DFT results

Task: estimate the PBE result for beta-Mo2Bi2O9.
Answer: lattice constant a 12.038 Å, lattice constant b 10.992 Å, lattice constant c 17.099 Å and cell angle β 134.51 degrees

Q: What does revPBE give for CaTe2O5 in P2_1/c?
A: The lattice constant a is 9.984 Å, the lattice constant b is 6.089 Å, the lattice constant c is 11.231 Å and the cell angle β is 112.54 degrees.

Task: estimate the AM05 result for cubic spinel germanium nitride.
Answer: lattice constant a 8.220 Å
Experimentally, Ge3N4 (Fd-3m) has a = 8.213 Å (powder, X-ray diffraction).

Task: estimate the PBEsol result for indium(III) telluride in Imm2.
Answer: lattice constant a 4.362 Å, lattice constant b 13.046 Å and lattice constant c 6.158 Å